DFT (LDA) predicts that tetragonal PtCo5MoTa (space group P4/mmm) (with the lattice vectors of TaMoCo5Ni) has an average DOS within approximately ±0.2 eV of the Fermi level of 0.882 states/eV per atom and a maximum atom-resolved spin moment of 0.000 Bohr magnetons.
BEEF-vdW predicts that trigonal Nb2NiBa3O9 (space group P-3m1) (-1.5% axial strain in the [11-20] direction) has a calculated bandgap energy of 1.6 eV.
rVV10 predicts that CS2 (space group P42/mnm) (at 2 GPa) (remark: doubtful) has a hole eff. mass (directional harmonic avg.) of 0.742 m_e.
DFT-PBEsol gives cristobalite-type GeO2 (space group P4_12_12) an atomic volume of 15 Å^3/atom. Experiment gives GeO2 (P42/mnm) a volume of 9.23 Å³/atom (diffraction).
DFT (r2SCAN) gives Ti3C2N (space group Immm) (at 3 GPa) a maximum first-shell bond length around carbon of 2.147 Å and a ΔV/V of -1.066 %.
DFT (r2SCAN) gives orthorhombic GaNi8Gd2Ge (space group Immm) an average DOS within approximately ±0.4 eV of the Fermi level of 0.617 states/eV per atom, a spin polarization near EF of 7.08 % and a maximum atom-resolved spin moment of 7.078 Bohr magnetons.
DFT (r2SCAN) predicts that hexagonal Co2ScC (space group P6_222) (+1.2% axial strain in the [1-100] direction) has an average DOS within approximately ±0.4 eV of the Fermi level of 0.825 states/eV per atom, an elastic strain energy of 1.152 meV per atom and a σ (uniaxial, tension positive) of 2.654 GPa.
MS2 predicts that MgAu2SiS2TeSe (space group Cc) has a calculated bandgap energy of 0.0 eV.
hybrid DFT (HSE06) gives ZnCdSi2As4 (space group I-4) a calculated bandgap energy of 1.7 eV.
hybrid DFT (HSE06) gives monoclinic WMoZrO8 (space group Cm) (+1.5% axial strain along [010] at fixed cross-section) a calculated bandgap energy of 4.2 eV.
DFT-PBEsol predicts that monoclinic Pb2Cd3Se3TeS (space group Cm) (remark: doubtful) has an electron band mass of 0.34 m_e.
HLE16 predicts that delafossite AlAgO2 (space group R-3m) (-1.5% axial strain in the [11-20] direction) has a median optical excitation energy of 6.609 eV.